Compound, Space group, measured, Functional, Cell volume per atom [Å³ per atom]
monoclinic S4SnZr, P2/m, -, r²SCAN+D3(BJ), 23.0
YInScAlN4, Cm, -, GGA-PBEsol, 14.3
orthorhombic AlGaInP3, Imm2, -, PET-OMat-S (machine-learned potential), 22.6
rhombohedral Sc2SeTe2, R3m, -, PET-OMAD-S+D3(BJ) (machine-learned potential), 25.2
β-Ga2O3, C2/m, "volume 10.44 Å³/atom (273 K, diffraction)", PET-OMat-S (machine-learned potential), 11.0
AgCu2Al3O6, C2/m, -, GGA-PBEsol, 10.3
tetragonal LaO8Si2Ta, I-4m2, -, GGA-PBEsol, 11.7
tetragonal AlInLi2Se4, I-4, -, GGA-PBEsol, 24.5
monoclinic MgO2Zn, C2/m, -, PET-OMAD-S (machine-learned potential), 9.5
trigonal LaO6TaTi, P312, -, GGA-PBE, 13.8
monoclinic CoNiRuSi8V, Cm, -, GGA-PBEsol, 13.8
VPtSi, F-43m, -, PET-OMat-S (machine-learned potential), 16.5
monoclinic AlGaSb2, Cm, -, GGA-PBEsol, 28.9
cubic In4P3Sb, P-43m, -, MACE-MPA-0+D3(BJ) (machine-learned potential), 28.0
Ni2HfTiO6, R3, -, GGA-PBE, 10.9
SnSi3O8, C2/m, -, rigid-ion Morse (force field), 9.2
tetragonal CuO2Sn, P4mm, -, rev-vdW-DF2, 15.5
orthorhombic Al5CoPt3Ru, Amm2, -, PET-OMat-S (machine-learned potential), 13.8
orthorhombic SeTe3Zn4, Amm2, -, Stillinger-Weber (force field), 26.9
cubic perovskite AlO3Y, Pm-3m, AlO3Y (P63/mmc): volume 12.34 Å³/atom (diffraction), MACE-MPA-0+D3(BJ) (machine-learned potential), 10.0
rhombohedral LaNaTe2, R-3m, -, r²SCAN, 34.8
L12 AgPt3, Pm-3m, volume 14.83 Å³/atom (diffraction), GGA-PBE, 16.0
tetragonal BaO6PbTi2, P4mm, -, MACE-MPA-0 (machine-learned potential), 14.3
rhombohedral LiO3Ta, R-3c, LiO3Ta (R3c): volume 10.56 Å³/atom (diffraction), MACE-MPA-0 (machine-learned potential), 11.0